DFT results

According to r²SCAN, B1 lithium chloride has an E_coh of 3.50 eV per atom. In experiments on it, the cohesive energy is 3.4 eV per atom.
According to B3LYP, BaMn2P2 [I4/mmm] has a bulk modulus K of 48 GPa.
At the r2SCAN+D4 level, Rb2In2(Te4O10)(TeO3)2 [P-1] shows an average volume per atom of 17.4 Å³/atom. When Rb2In2(Te4O10)(TeO3)2 (P-1) is measured, the volume is 17.27 Å³/atom (298 K, diffraction).
According to r2SCAN+rVV10, CeCo3B2 [P6/mmm] has a spin moment per Ce atom of 0.52 Bohr magnetons and a spin moment per Co atom of 0.71 Bohr magnetons.
According to optB88-vdW, TaCl5 (tantalum pentachloride) [C2/m] has an average volume per atom of 26.3 Å³/atom. When it is measured, the volume is 26.38 Å³/atom (193 K, diffraction).
According to r2SCAN0, PdPb2 [I4/mcm] has an average volume per atom of 23.1 Å³/atom. In experiments on it, the volume is 22.95 Å³/atom (diffraction).
According to vdW-DF3-opt2, delafossite CuInO2 [R-3m] has a calculated band gap of 0.37 eV.
According to HSEsol, cadmium germanium phosphide chalcopyrite (remark: of the electrons alone, at long wavelengths) has a real part of the refractive index of 3.16 and a birefringence δ of 0.0115. Experiment gives CdGeP2 (I-42d) a refractive index of 3.15 (chalcopyrite, at 10600 nm) and a size of the birefringence of 0.0551 (at 850 nm, optically positive, prism).
At the r2SCAN+D4 level, Mn2Al3Si3O11(OH)3 [P21/m] shows a spin moment per Mn atom of 4.23 Bohr magnetons.
According to LAK, YAG (Y3Al5O12) [Ia-3d] has a bulk modulus K of 186 GPa. As measured, Y3Al5O12 (Ia-3d) has a bulk modulus of 180 GPa.
According to SCAN, tetragonal CsPb2Br5 [I4/mcm] has an a of 8.498 Å and a cell length c of 15.423 Å. In the lab, it shows a = 8.48, c = 15.25 Å (body-centered tetragonal, 300 K).
At the PBE0 level, antifluorite beryllium carbide shows a bulk modulus K of 213 GPa.